Simulation summary

Calculations on hexagonal HgTe (mercuric telluride) [P6_3/mmc, hexagonal] (lattice fixed to that of PbTe) with GGA-PBEsol yield a DOS near EF (about ±0.2 eV) of 0.607 states/eV per atom and an average electron speed at the Fermi level of 4.930 10⁵ m/s.
With HISS, we obtain for TaW2B6 [R-3m] (remark: without LO-TO splitting) an ω_max(Γ) of 936 cm-1.
Calculations on cubic AlNiCuMg [F-43m, cubic] (lattice fixed to that of MgPtNiAl) with r²SCAN yield a ⟨dNN⟩ of 2.614 Å and a mean bond length between the Cu site and its 8 nearest neighbours of 2.614 Å.
Calculations on orthorhombic InScY2N4 [Pmmm, orthorhombic] with MACE-MPA-0+D3(BJ) (machine-learned potential) yield a V/N of 13.3 A^3/atom.
With r²SCAN+D3(BJ)-ATM, we obtain for orthorhombic Pd2MgCa2 [Immm, orthorhombic] (under biaxial strain of +2.4% in the (001) plane) a V/N of 22.9 A^3/atom.
With vdW-DF-cx+U, we obtain for rhombohedral IrCoF6 [R-3, rhombohedral] (at p = 3 GPa) a DOS near EF (about ±0.2 eV) of 0.884 states/eV per atom, a spin polarization ratio near the Fermi energy of -82.95 % and a largest local spin magnetic moment μ_spin of 2.845 μ_B.
With MACE-MPA-0 (machine-learned potential), we obtain for cubic YMg2 [Fd-3m, cubic] a V/N of 26.3 A^3/atom. In experiments on YMg2 (P63/mmc), the volume is 25.47 Å³/atom (diffraction).
Calculations on orthorhombic RuV [Cmmm, orthorhombic] with HISS yield a V/N of 13.1 A^3/atom. In the lab, RuV (Pm-3m) shows a volume of 13.50 Å³/atom (diffraction).
With rVV10, we obtain for epsilon-InSe [P-6m2] (+0.8% uniaxial strain along [0001]) (remark: doubtful: differences from other cells or methods may come from unequal k-meshes, smearings or other settings) a lowest optical phonon frequency at Γ (imaginary shown as negative) of 17.79 cm-1.
With MACE-MPA-0 (machine-learned potential), we obtain for monoclinic Ir4Sb3AsTe4 [Cm, monoclinic] a K0 of 126 GPa.
With HSE, we obtain for orthorhombic GaAl3PAsSb2 [Amm2, orthorhombic] a V/N of 25.2 A^3/atom.
With r²SCAN, we obtain for Mo3Ge4Si2 [C222] a mass per unit volume of 8.103 g/cm^3, a ⟨dNN⟩ of 2.591 Å, a unit-cell parameter a of 4.722 Å, a b of 8.212 Å, a unit-cell edge length c of 6.707 Å and a mean bond length between the Mo site and its 10 nearest neighbours of 2.688 Å.
Calculations on orthorhombic BaTeI [Immm, orthorhombic] with HSE yield a calculated band gap Eg of 1.70 eV.
Calculations on trigonal VMo3Ta2C3 [P3m1, trigonal] with r²SCAN+D3(BJ) yield a formation energy from the elements of -0.38 eV per atom.
With GGA-PBEsol, we obtain for cubic Zn2ZrY [Fm-3m, cubic] a DOS near EF (about ±0.2 eV) of 1.091 states/eV per atom, an average electron speed at the Fermi level of 2.355 10⁵ m/s, a VRH shear modulus G of 33.96 GPa, a Hill-averaged Young's modulus of 90.17 GPa, a C11 of 111.5 GPa and a C12 of 75.08 GPa.
With GGA-PBEsol, we obtain for tetragonal Ga2GeTe [I-42d, tetragonal] a VRH shear modulus G of 30.21 GPa, a Hill-averaged Young's modulus of 75.80 GPa, a C11 of 79.01 GPa, a C12 of 38.24 GPa and a C13 of 36.91 GPa.
Calculations on monoclinic Mg3CaSe4 [Cm, monoclinic] (-2.4% [010] uniaxial strain) with r²SCAN yield a lowest optical phonon frequency at Γ (imaginary shown as negative) of 37.54 cm-1, a mean electronic dielectric constant ε∞ of 4.147 and an orientationally averaged refractive index in the long-wavelength limit of 2.036.
Calculations on Ga2AlNP2 [P3m1] (+2% biaxial strain in the (0001) plane) with GGA-PBEsol yield a lowest optical phonon frequency at Γ (imaginary shown as negative) of 72.76 cm-1.
With TASK, we obtain for tetragonal MnFr2I2Cl4 [I4/mmm, tetragonal] a magnetic moment of 0.33 μB per atom.
With GGA-PBEsol, we obtain for NbCoIrSi2 [I-4m2] a DOS near EF (about ±0.2 eV) of 0.446 states/eV per atom, a VRH shear modulus G of 98.80 GPa, a Hill-averaged Young's modulus of 259.4 GPa, a C11 of 351.8 GPa, a C12 of 166.5 GPa and a C13 of 158.7 GPa.
Calculations on tetragonal Au2SrGe2 [I4/mmm, tetragonal] with r²SCAN (remark: doubtful) yield a c-axis Drude plasma frequency of 4.234 eV.
Calculations on rhombohedral PdCoGe4 [R-3m, rhombohedral] (under biaxial strain of -2% in the (0001) plane) with r²SCAN yield a DOS near EF (about ±0.2 eV) of 0.311 states/eV per atom and an average in-plane stress (σxx + σyy)/2 (tensile > 0) of -0.519 GPa.
Calculations on Pd3InCu2 [P-3m1] with HSE yield a DOS near EF (about ±0.2 eV) of 0.308 states/eV per atom.
Calculations on monoclinic Sb2Se5 (antimony(V) selenide) [C2/c, monoclinic] with GGA-PBEsol yield a formation energy from the elements of -0.02 eV per atom.